* In3Ga2AlSb6 (indium gallium aluminum antimonide) (Cm, no. 8), -0.75% biaxial strain in the (001) plane: GGA-PBEsol atomic volume 31.4 A^3/atom
* KLiSe (P4/nmm): GGA-PBE atomic volume 25.0 A^3/atom; vs lab value: volume 24.62 Å³/atom (diffraction)
* intermetallic Ag2CuIn (P3m1, no. 156), -1.5% biaxial strain in the (0001) plane: GGA-PBEsol atomic volume 16.7 A^3/atom
* CuZnS2 (copper zinc sulfide) (P3m1, no. 156), +2% biaxial strain in the (0001) plane: GGA-PBE atomic volume 19.5 A^3/atom